Calculated properties

| formula | space group | functional | volume [Å³ per atom] | measured |
|---|---|---|---|---|
| PuLi₂O₄ | Pnma, no. 62 | r2SCAN meta-GGA | 11.3 | - |
| BaScAs₂O₈ | C2/m, no. 12 | r2SCAN meta-GGA | 16.0 | - |
| CsSrAs | Pnma | r²SCAN+rVV10 | 36.8 | - |
| TlK₃Cs₂Br₆ | C2/m, no. 12 | r²SCAN+rVV10 | 38.9 | - |
| Sn₄Pd₃RhSr₂ | P4̄m2, no. 115 | r2SCAN meta-GGA | 22.9 | - |
| ZnCu₄Sr₂Ge₃ | P4̄m2, no. 115 | r2SCAN meta-GGA | 18.3 | - |
| MnHgF₂ | R3̄m, no. 166 | r²SCAN+U+rVV10 | 19.2 | - |
| Ge₇F₁₆ | Cc, no. 9 | r²SCAN+rVV10 | 14.3 | - |
| NpCsBS₄ | P2₁/m, no. 11 | r2SCAN meta-GGA | 24.5 | - |
| CrMoW | P3m1, no. 156 | r2SCAN meta-GGA | 14.4 | - |
| KUSbO6 | Ima2 | r2SCAN meta-GGA | 17.4 | - |
| Am₂CaRa₃O₉ | P3̄m1, no. 164 | r2SCAN meta-GGA | 16.8 | - |
| SnBa₂Te₄ | P2₁/m, no. 11 | r²SCAN+rVV10 | 39.5 | - |
| AuAg₂Ca₃ | Cmmm, no. 65 | r2SCAN meta-GGA | 24.5 | - |
| BaLa2H8 | Immm | r2SCAN meta-GGA | 13.1 | - |
| Li4CrO(PO4)2 | P-1 | r²SCAN+U | 10.3 | - |
| K₂N₃Cl | P4/mbm, no. 127 | r2SCAN meta-GGA | 20.1 | - |
| BaIn2Ga4 | Immm | r2SCAN meta-GGA | 24.3 | - |
| C₁₀H₁₀N₄O₈U | P1̄, no. 2 | r²SCAN+rVV10 | 10.4 | - |
| CuTl₂RbCl₅ | I422, no. 97 | r²SCAN+U+rVV10 | 27.5 | - |
| Pt₃Cd₂O₈ | R3̄m, no. 166 | r2SCAN meta-GGA | 12.9 | - |
| TiNp₂Tl₂S₆ | C2/m, no. 12 | r²SCAN+rVV10 | 26.4 | - |
| C₁₅H₁₀CsNO₄ | P2₁, no. 4 | r²SCAN+rVV10 | 10.1 | - |
| LiKRbAs | R3m, no. 160 | r²SCAN+rVV10 | 31.6 | - |
| Au₇Pd | Fm3̄m, no. 225 | r2SCAN meta-GGA | 17.2 | - |
| Lu3Ru2Pd | P4/mmm | r2SCAN meta-GGA | 18.7 | - |
| NH4SCN | P21/c | r²SCAN+rVV10 | 11.4 | volume = 11.88 Å³/atom (diffraction) |
| SnMnTl₂Cl₆ | R3̄, no. 148 | r²SCAN+U+rVV10 | 27.9 | - |
| PdFeY₂C | P4/mmm, no. 123 | r2SCAN meta-GGA | 18.1 | - |
| AuBa₂O₃ | Cmcm, no. 63 | r2SCAN meta-GGA | 18.5 | - |
| IrMgP | Pnma, no. 62 | r2SCAN meta-GGA | 14.8 | - |
| Al₂Ga₉Ca₃ | Immm, no. 71 | r2SCAN meta-GGA | 19.5 | - |